First-principles data

DFT (LDA) predicts that As2 Bi1 Cs1 Zn4 (P4/mmm) (remark: without LO-TO splitting) has a highest zone-center phonon frequency of 215 cm-1.
DFT-PBEsol predicts that CdZnS$_2$ (I-42d) has a volume of 22 Å³/atom.
DFT (r2SCAN) gives Hf$_2$S (P6$_3$/mmc) (remark: doubtful) a density of states within about 0.2 eV of the Fermi level of 0.417 states/eV per atom.
As measured, unstrained Ca3WO6 (P21/c) has a highest zone-centre phonon of 811 cm⁻¹ (powder, Raman). DFT (r2SCAN) predicts that Ca$_3$WO$_6$ (C2/m) (+3% axial strain in the [100] direction) (remark: without LO-TO splitting) has a highest zone-center phonon frequency of 816 cm-1.